| compound | symmetry | system | theory | remark | result | experiment |
|---|---|---|---|---|---|---|
| Hf3Zr3GeSi2 | P-62m | biaxial ε_∥ = +0.5%, (11-20) plane | DFT-PBEsol | - | E(ε) − E(0) 0.791 meV/atom; mean biaxial stress (tension positive) 1.190 GPa | - |
| In2NiAu3Sn3 | P3m1 | - | PET-OMat-S (machine-learned potential) | without LO-TO splitting | maximum zone-center phonon frequency (no LO-TO splitting) 167 cm⁻¹ | - |
| copper aluminate spinel | - | uniaxial strain ∥ [111]: -1% | PBEsol+DMFT | - | maximum PM-phase persistent d-shell moment 0.946 μ_B; maximum equal-time d-shell moment 0.975 μ_B | - |
| intermetallic TiV4Mo | F-43m | - | PET-OMat-S (machine-learned potential) | - | lowest q = 0 optical phonon frequency ν_opt (minus sign if imaginary) 172.8 cm⁻¹ | - |
| C15 TaCo2 | - | - | MACE-MPA-0 (machine-learned potential) | - | formation enthalpy -0.22 eV/atom | - |
| C5H5NTe3 | P-1 | - | rVV10 | - | cell volume per atom 15.1 Å^3/atom | - |
| RuGa2 | Fddd | - | DFT-HSE06 | - | longest Ga bond length in the first coordination shell 2.779 Å | - |
| SrMg2P2O8 | P-3 | - | mBJ | doubtful | hole effective mass (harmonic mean over directions) 5.834 mₑ | - |
| intermetallic MoNi7 | Fm-3m | -4.5% biaxial strain in (001), no Poisson relaxation | DFT-PBEsol | - | degree of spin polarisation around E_F -3.10 %; largest atomic spin magnetic moment 0.069 μ_B; E(ε) − E(0) 83.58 meV/atom; mean biaxial stress (tension positive) -30.12 GPa | - |
| NaInO2 | I-42d | - | DFT-PBEsol | - | hole effective mass (harmonic mean over directions) 0.878 mₑ | - |
| Ca2Pt | R-3m | on the lattice of Ba2Pt | DFT-PBEsol | - | density of electronic states g(E) within roughly 0.2 eV on either side of the Fermi level 0.477 states/eV per atom; ⟨v_F⟩ 4.071 10⁵ m/s | - |
| NbS2 | P-6m2 | +3% shear strain between [11-20] and [1-100] | rev-vdW-DF2 | - | density of electronic states g(E) within roughly 0.4 eV on either side of the Fermi level 0.706 states/eV per atom; E(ε) − E(0) 3.101 meV/atom; τ 1.740 GPa | - |
| scandium manganese oxide (ScMnO3) | P21/c | - | DFT-HSE06 | not the ground state | calculated VBM–CBM gap 2.23 eV | - |
| potassium niobium sulfide (K3Nb2S11) | C2/c | - | DSH | - | calculated VBM–CBM gap 3.04 eV | - |
| intermetallic Ta5Os | P4/mmm | - | DFT-PBEsol | - | cell volume per atom 16.9 Å^3/atom | - |
| cerium nickel silicide (CeNiSi) | P63/mmc | - | DFT-r2SCAN | - | second-order elastic constant C44 43.32 GPa; ν_VRH 0.339; v_L (polycrystal) 4.895 km s⁻¹; transverse elastic wave velocity in the polycrystal 2.417 km s⁻¹; θ_D^el 305.0 K | - |
| NiTiO3 | R32 | R32 order with 88% unlike pairs | DFT-PBEsol | not the ground state | electron band mass 2.04 mₑ | - |
| Ga3In2N4Sb | Cm | - | DFT-PBEsol | - | cell volume per atom 15.5 Å^3/atom | - |
| Ag2CdPbSSe3 | Amm2 | - | DFT-PBEsol | - | cell volume per atom 27.1 Å^3/atom | - |
| beta-UCdO4 | - | uniaxial strain ∥ [001]: +2.4% | DFT-r2SCAN | - | cell volume per atom 14.3 Å^3/atom | unstrained UCdO4 (Cmmm): volume 14.09 Å³/atom (diffraction) |
| ordered CdS0.25Te0.75 | R3m | - | MACE-MPA-0 (machine-learned potential) | - | cell volume per atom 34.1 Å^3/atom | - |
| intermetallic Zr3Ga | Pm-3m | - | revTPSS | - | formation enthalpy -0.39 eV/atom | - |
| VHfTaS6 | R-3 | R-3 order with 100% unlike pairs | rev-vdW-DF2 | - | cell volume per atom 19.6 Å^3/atom | - |
| CaYB2O6 | R-3 | - | SevenNet-0 (machine-learned potential) | - | lowest q = 0 optical phonon frequency ν_opt (minus sign if imaginary) 117.3 cm⁻¹ | - |
| PtO2F | C2221 | - | DFT-PBEsol | without LO-TO splitting | maximum zone-center phonon frequency (no LO-TO splitting) 969 cm⁻¹ | - |
| AgCu2AsSO3 | Cm | - | r2SCAN-L | doubtful: the gap is so narrow that the bands may be crossed or inverted | calculated VBM–CBM gap 0.04 eV | - |
| FeCo3N | Pm-3m | +2.4% uniaxial strain along [110] | PBEsol+DMFT | - | maximum PM-phase persistent d-shell moment 2.821 μ_B; maximum equal-time d-shell moment 2.941 μ_B | - |
| C2H4N2Se2 | P21/c | pressurized to 1 GPa | r2SCAN+D3(BJ) | doubtful | hole effective mass (harmonic mean over directions) 1.829 mₑ | - |
| ordered K1.75Na0.25O | Imm2 | - | DFT-r2SCAN | doubtful | hole effective mass (harmonic mean over directions) 4.817 mₑ | - |
| lithium zinc gallium sulfide (LiZn2GaS4) | I-42m | -2.4% biaxial strain in (100), no Poisson relaxation | SCAN+rVV10 | - | calculated minimum vertical band gap 3.186 eV | - |
| Sc2SbSe | Pmmn | - | DFT (LDA) | - | density of electronic states g(E) within roughly 0.2 eV on either side of the Fermi level 0.503 states/eV per atom | - |
| alpha-lead(II) oxide | - | uniaxial strain ∥ [110]: -2% | rVV10 | - | E(ε) − E(0) 2.821 meV/atom; σ (uniaxial, tension positive) -2.172 GPa | - |